## Ti3Na2O7 [P2_1/m]
HSE06+D3 results
formation energy: -2.92 eV per atom
experiment: formation enthalpy = -3482 kJ/mol (298 K, Kubaschewski's thermochemical tables)

## minium (Pb3O4)
vdW-DF3-opt2 results
formation energy: -1.14 eV per atom
experiment: formation enthalpy = -732.1 kJ/mol

## orthorhombic perovskite MnNaF3
DFT (LDA) results
formation energy: -2.53 eV per atom

## CrF3 [R-3c]
PBE0 results
formation energy: -3.06 eV per atom
experiment: formation enthalpy = -277 kcal/mol (298 K)

## Hg3AsS4Br [P6_3mc]
OFR2 results
formation energy: -0.26 eV per atom

## infinite-layer NiLaO2
rVV10 results
formation energy: -2.35 eV per atom

## AlLiSi2O6 [C2/c]
DFT-PBEsol results
formation energy: -2.85 eV per atom
experiment: formation enthalpy = -3055 kJ/mol (α-spodumene)

## TiOCl [Pmmn]
revTPSS results
remark: it relaxed far from the starting structure
formation energy: -2.37 eV per atom
experiment: formation enthalpy = -2.631 eV/atom (FeOCl type, 298 K)

## wurtzite-derived BeSiN2
DFT-r2SCAN results
formation energy: -1.40 eV per atom

## bertrandite Be4Si2O9H2
DFT-PBE results
formation energy: -2.46 eV per atom

## wurtzite MgTe
RPBE results
formation energy: -0.90 eV per atom
experiment: formation enthalpy = -208 kJ/mol (powder, tabulated experimental enthalpy)

## Ni3Si [Pm-3m]
vdW-DF2 results
formation energy: -0.23 eV per atom
experiment: formation enthalpy = -149.1 kJ/mol (298 K)

## L12-ordered IrMn3
LAK results
formation energy: -0.37 eV per atom

## cubic Tl2Cd2S3O12
SCAN results
formation energy: -1.49 eV per atom

## half-Heusler SnPdHf
RPBE results
formation energy: -0.67 eV per atom

## Ruddlesden-Popper TiSr2O4
B3LYP results
formation energy: -3.33 eV per atom
experiment: formation enthalpy = -2287.4 kJ/mol (298 K)

## HgCl2 [Pnma]
DFT (LDA) results
formation energy: -0.77 eV per atom
experiment: formation enthalpy = -224 kJ/mol (298 K)

## tetragonal GdC2
BEEF-vdW results
formation energy: -0.25 eV per atom
experiment: formation enthalpy = -101.2 kJ/mol (298 K, solid-state galvanic cell)

## InAgTe2 [I-42d]
revTPSS results
formation energy: -0.18 eV per atom
experiment: formation enthalpy = -123 kJ/mol, or -0.3187 eV/atom

## full-Heusler VRu2Si, based on the r2SCAN crystal structure
RPA results
formation energy: -0.57 eV per atom

## alpha-IrLi2O3
r2SCAN+D3 results
formation energy: -1.58 eV per atom

## Heusler GaTiNi2
r2SCAN-L results
formation energy: -0.51 eV per atom
experiment: formation enthalpy = -170 kJ/mol (298 K, direct reaction calorimetry)

## BaNaP3O9 [P2_12_12_1]
B3LYP results
formation energy: -2.59 eV per atom

## orthorhombic WTe2
HSE06+D3 results
formation energy: -0.14 eV per atom
experiment: formation enthalpy = -38 kJ/mol, or -0.131 eV/atom (single crystal, 298.15 K, fluorine combustion calorimetry)